DFT (PBEsol) predicts that Zr6Fe7 (R-3m) has an energy of formation of -0.2 eV/atom.
HSE06 hybrid DFT predicts that Y2CuGa (P4/mmm) (remark: doubtful: it includes the strain energy of another functional's geometry) has an energy of formation of -0.5 eV/atom.
BEEF-vdW predicts that BaZn2Si2 (I4/mmm) has an energy of formation of -0.3 eV/atom.
In the lab, WO3 (P21/c) shows a formation enthalpy of -842.9 kJ/mol. HSE06 hybrid DFT predicts that monoclinic tungsten(VI) oxide (P21/c) (remark: doubtful) has an energy of formation of -2.1 eV/atom.
r2SCAN+SOC predicts that Sc4CuAuAg6 (I4mm) (remark: doubtful: it includes the strain energy of another functional's geometry) has an energy of formation of -0.4 eV/atom.
HSE06 hybrid DFT predicts that Sr3MgIn2 (P4/mmm) (remark: doubtful: it includes the strain energy of another functional's geometry) has an energy of formation of -0.3 eV/atom.
PET-OMat-S (machine-learned potential) predicts that Ga2B3N3As2 (Cm) has an energy of formation of -0.1 eV/atom.
HSE06 hybrid DFT predicts that V5Mo7 (C2/m) (remark: doubtful: it includes the strain energy of another functional's geometry) has an energy of formation of -0.1 eV/atom.
PET-OMat-S (machine-learned potential) gives La2Rh (R-3m) an energy of formation of -0.6 eV/atom.
vdW-DF gives Sr2VInAl2S8 (P-42m) an energy of formation of -1.5 eV/atom.
WC gives Ti6As2O (C2/m) an energy of formation of -1.2 eV/atom.
HSE06 hybrid DFT gives BiSbGa2O6 (Cm) an energy of formation of -1.6 eV/atom.
rMS-RPBEl predicts that ordered Ba1.5Sr0.5InGaO5 (P1) (remark: doubtful: it includes the strain energy of another functional's geometry) has an energy of formation of -2.1 eV/atom.
DFT-LDA predicts that Ba4GaTaO8 (Cmmm) has an energy of formation of -3.1 eV/atom.
r2SCAN meta-GGA gives ScAgZn2 (Fm-3m) an energy of formation of -0.3 eV/atom.
r2SCAN meta-GGA gives Ti2Te (I4/mmm) an energy of formation of -0.5 eV/atom.
r2SCAN meta-GGA predicts that KBaBi (P63/mmc) has an energy of formation of -0.9 eV/atom.
HSE06 hybrid DFT gives Y2PdGa2 (C2/m) (remark: doubtful: it includes the strain energy of another functional's geometry) an energy of formation of -0.9 eV/atom.
r2SCAN meta-GGA predicts that La2MnGaO6 (R-3) has an energy of formation of -3.0 eV/atom.
DFT-LDA gives KNi2Sb2P2 (Immm) (remark: doubtful: it includes the strain energy of another functional's geometry) an energy of formation of -0.2 eV/atom.
r2SCAN+rVV10 predicts that SrGe2Br6 (C2/m) has an energy of formation of -1.3 eV/atom.
N12 predicts that MgScPt (P-62m) (remark: doubtful: it includes the strain energy of another functional's geometry) has an energy of formation of -0.7 eV/atom.
r2SCAN+rVV10 predicts that Ca2RuSi2 (C2/m) has an energy of formation of -0.6 eV/atom.
DFT (PBEsol) predicts that Sr4Al2InPbBi8 (Pmm2) has an energy of formation of -0.4 eV/atom.